Benchmark for C6H8CdN6O6 (P21/c)

Volume
- calculated, r²SCAN+rVV10: 9.91 Å³/atom
- measured: 10.56 Å³/atom (298 K, diffraction)